Tb7MnI12 (space group R-3); DFT-HSE06 (remark: 4f levels left out); calculated least direct gap 0.72 eV
Na3ReCl7 (space group Cm); DFT-HSE06; calculated least direct gap 3.21 eV
RbHgSbCl6 (space group P312); DFT-HSE06; calculated least direct gap 3.71 eV; calculated band gap with spin-orbit coupling 3.40 eV; calculated least direct gap with spin-orbit coupling 3.70 eV
SbBO3 (space group Cc); DFT-HSE06; calculated least direct gap 4.96 eV; calculated band gap with spin-orbit coupling 4.66 eV; calculated least direct gap with spin-orbit coupling 4.85 eV
Li5MnOF5 (space group P-6m2); DFT-HSE06; calculated least direct gap 3.83 eV
K2Ac2Zr3O10 (space group I4/mmm); DFT-r2SCAN; calculated least direct gap 3.97 eV; calculated band gap with spin-orbit coupling 3.92 eV
Cs3Rb(SeO3)2 (space group P-3m1); DFT-HSE06; calculated least direct gap 5.64 eV; calculated band gap with spin-orbit coupling 5.54 eV
C20H16F8I4O4 (space group P-1); DFT-HSE06; calculated least direct gap 4.72 eV; calculated band gap with spin-orbit coupling 4.66 eV; calculated least direct gap with spin-orbit coupling 4.68 eV
C2H12N6O6S2Zn (space group Fdd2); r2SCAN+rVV10; calculated least direct gap 5.17 eV
ZrCrRuAl (space group F-43m); DFT-HSE06; calculated least direct gap 0.67 eV
Cs3AcTa2O8 (space group P-3m1); DFT-r2SCAN; calculated least direct gap 4.99 eV; calculated band gap with spin-orbit coupling 4.95 eV
Ga2Te2Se (space group Cc); r2SCAN+rVV10; calculated least direct gap 0.74 eV; calculated band gap with spin-orbit coupling 0.66 eV; vs experiment: Ga2Te2Se (defect zincblende, vacancies without long-range order, F-43m): band gap 1.27 eV (optical transmission and reflectance)